| Compound | Space group | Case | Method | Remark | Result | experimental value |
|---|---|---|---|---|---|---|
| Mg$_5$ZnO$_6$ | No. 65 | (010) slab, 19.0 Å slab | DFT-LDA | doubtful: it includes the strain energy of another functional's geometry | specific surface energy 1.3 J/m^2 | - |
| Bi2O2Se | I4/mmm | (101) surface, 11.1 Å film | DFT (PBEsol) | - | EA 3.3 eV | - |
| Sc$_2$VN$_3$ | No. 164 | - | DFT-LDA | - | near-Fermi-level density of states (DOS, window half-width ≈ 0.2 eV) 0.267 states/eV per atom; VRH shear modulus G 196.6 GPa; Hill-averaged Young's modulus 476.4 GPa; C$_{11}$ 525.5 GPa; C$_{12}$ 145.7 GPa; C$_{13}$ 150.1 GPa | - |
| Li$_2$Sn$_5$ | No. 127 | (100) slab, 10.2 Å slab | PET-MAD-S 1.6 (machine-learned potential) | - | specific surface energy 0.5 J/m^2 | - |
| Nb2VCN2 | I4/mmm | neutral Nb-on-V antisite, 30-atom cell | DFT (PBEsol) | - | near-Fermi-level density of states (DOS, window half-width ≈ 0.4 eV) 0.512 states/eV per atom | - |
| hcp Al | No. 194 | (10-10) slab, 19.7 Å slab | WC | doubtful: it includes the strain energy of another functional's geometry | specific surface energy 0.9 J/m^2 | Al (fcc, Fm-3m): mean surface energy 1.169 J/m² (polycrystal, ultrasonic measurement) |
| Ta3Ge2Si4 | C222 | - | DFT (PBEsol) | - | near-Fermi-level density of states (DOS, window half-width ≈ 0.4 eV) 0.306 states/eV per atom | - |
| TaNbAsP | No. 44 | - | PET-MAD-S 1.6 (machine-learned potential) | - | VRH shear modulus G 97.21 GPa; Hill-averaged Young's modulus 243.3 GPa | - |
| Ge$_6$TeS$_5$ | - | atomically thin sheet | PW91 | - | enthalpy of formation -0.2 eV/atom | - |
| PtCs$_{2}$Cl$_{3}$F$_{3}$ | Fmm2, orthorhombic | - | r2SCAN meta-GGA | - | cell parameter a 9.217 angstrom; lattice parameter b 10.36 angstrom; c-axis lattice parameter 9.881 angstrom | - |
| SrCa3O4 | C2/m | (010) surface, 6.9 Å film | DFT (PBEsol) | - | ionisation energy 3.6 eV | - |
| W2MoC3 | P-6m2 | - | DFT (PBEsol) | - | near-Fermi-level density of states (DOS, window half-width ≈ 0.4 eV) 0.184 states/eV per atom | - |
| Fe$_2$Co$_4$Ni | No. 12 | (100) slab, 5.0 Å slab | MEAM (force field) | - | specific surface energy 2.3 J/m^2 | - |
| TiSiO$_4$ | No. 65 | (100) slab, 15.7 Å slab | PW91 | - | calculated band gap 0.9 eV | - |
| TiMo | Cmmm | (010) surface, 4.7 Å film | DFT (PBE) | - | near-Fermi-level density of states (DOS, window half-width ≈ 0.2 eV) 1.372 states/eV per atom | - |
| zinc-blende SiGe | - | - | DFT (PBEsol) | - | density 3.897 g/cm^3; average nearest-neighbor distance 2.406 angstrom; average bond length from Ge to its 4 closest atoms 2.406 angstrom; average bond length from Si to its 4 closest atoms 2.406 angstrom | - |
| 2H-SiC | No. 186 | (10-10) slab, H-terminated 13.3 Å slab | DFT (PBEsol) | - | γ (relative to bulk and molecular H$_2$) -0.002 J/m^2 | - |
| YAu$_4$Ag | No. 216 | gold-site palladium (PdAu), substitution level 1/16 | DFT-LDA | - | near-Fermi-level density of states (DOS, window half-width ≈ 0.4 eV) 0.450 states/eV per atom | - |
| Ti3Se2Te4 | P3m1 | S substituting for Se (site 1 of 2), 1 in 8 | PBE+D3(BJ) | - | cell parameter a 3.616 angstrom; c-axis lattice parameter 18.75 angstrom; mean distance between the dopant and its 3 nearest neighbours 2.404 angstrom; relative change in volume per atom -0.328 % | - |
| rock-salt GeC | No. 225 | - | r2SCAN+rVV10 | - | calculated band gap 0.0 eV | - |
| LuSc$_2$TaO$_7$ | No. 20 | - | DFT (PBEsol) | - | excess enthalpy over a mechanical mixture of C2221 Lu$_3$TaO$_7$ and C2221 Sc$_3$TaO$_7$ -26.52 meV per atom | - |
| Cd$_3$HgTe$_4$ | No. 215 | tellurium-site sulfur (STe), substitution level 1/16 | DFT (PBEsol) | - | substitution energy E$_{sub}$ -0.2 eV | - |
| LiHg$_3$ | No. 194 | lithium-site silver (AgLi), substitution level 1/6 | DFT-LDA | - | near-Fermi-level density of states (DOS, window half-width ≈ 0.4 eV) 0.265 states/eV per atom | - |
| tetragonal PtS | - | - | r2SCAN meta-GGA | - | volume 19 Å³ per atom | volume 18.36 Å³/atom (diffraction) |